First-principles data

Q: What does SevenNet-l3i5 (machine-learned potential) give for ReCoNiAl (space group P4mm)?
A: The V/N is 12 Å³ per atom.

Task: estimate the PBEsol result for Ba2AlTaO6 (barium aluminum tantalate) (space group P4/mmm).
Answer: V/N 13 Å³ per atom

Q: What does MACE-MPA-0 (machine-learned potential) give for TaNb3C4 (space group Pmm2)?
A: The V/N is 13 Å³ per atom.

Q: What does WC give for SrFeO2 (space group P4/mmm)?
A: The V/N is 13 Å³ per atom.
Experiment gives it a volume of 13.84 Å³/atom (diffraction).